Calculated properties

With r2SCAN+D4, we obtain for PdCrO2 delafossite (remark: in its own antiferromagnetic order) a magnetization M of 0.0 μ_B/atom.
In experiments on Sr2CuO2Br2 (I4/mmm), the volume is 19.50 Å³/atom (diffraction). Calculations on Sr2CuO2Br2 in I4/mmm with r²SCAN yield an average volume per atom of 20 Å³ per atom.
When Zn3As2 (I41/acd) is measured, the band gap is 1.0 eV. Calculations on Zn3As2 in P42/nmc (on the r2SCAN structure) with mTASK yield a calculated energy gap of 0.5 eV.
Experiment gives YbAgGe (P-62m) a volume of 19.81 Å³/atom (diffraction). Calculations on YbAgGe in P-62m with HSE yield an average volume per atom of 22 Å³ per atom.
Experiment gives Bi4Ge3O12 (I-43d) a refractive index of 2.15 (mean index). Calculations on eulytine-type Bi4Ge3O12 (after r2SCAN+rVV10 structural relaxation) with r²SCAN (remark: of the electrons alone, at long wavelengths) yield a n of 2.06 and a refractive index anisotropy (Δn) of 0.000.
Measurements on K4Nb6O17 (Pna21) find a band gap of 3.3 eV (approximate value). Calculations on K4Nb6O17 in Pna21 (with r2SCAN cell and atomic positions) with r2SCAN0 yield a calculated energy gap of 5.4 eV.
With optB86b-vdW, we obtain for Ti3O5(OH)2 in C2/m a formation energy of -2.6 eV atom⁻¹.
Calculations on sulvanite Cu3NbS4 in P-43m (on the r2SCAN structure) with PBE0 yield a calculated minimum direct energy gap of 3.84 eV.
Calculations on HT-LiCoO2 with DFT-LDA yield a calculated energy gap of 1.0 eV.
When Ca2Fe2O5 (Pnma) is measured, the volume is 12.46 Å³/atom (300 K, diffraction). With BEEF-vdW, we obtain for Ca2Fe2O5 in Pnma an average volume per atom of 13 Å³ per atom.
Calculations on NaYTe4O10 in P42/nbc with r2SCAN+D4 yield a calculated energy gap of 3.8 eV.
With r²SCAN, we obtain for hcp Lu a Lu spin moment of 0.33 μB.
With LAK, we obtain for Cs2ZnGe3S8 in P21/c (after r2SCAN+rVV10 structural relaxation) (remark: it relaxed far from the starting structure) a calculated minimum direct energy gap of 2.73 eV.
In experiments on MnWO4 (P2/c), the highest zone-centre phonon is 885 cm⁻¹ (wolframite, highest Raman-active mode (Ag); infrared modes not listed, Raman spectroscopy). With BLYP, we obtain for wolframite-type MnWO4 (remark: without LO-TO splitting) a top zone-centre optical mode of 777 1/cm.
When Er (P63/mmc) is measured, the ordered moment is 9 μB (hcp, for Er, neutron diffraction). Calculations on Er in P63/mmc with r2SCAN+D3 (remark: 4f moments left out) yield an Er spin moment of 0.34 μB.
Calculations on α-BeH2 in Ibam with OFR2 yield a calculated energy gap of 5.5 eV.